DFT results

SiO2 (P6222) was studied in r²SCAN, where its volume equals 14 Å³/atom. In the lab, it shows a volume of 13.23 Å³/atom (diffraction).
V2S5 (Pmmn) was studied in PBE, where its volume equals 28 Å³/atom.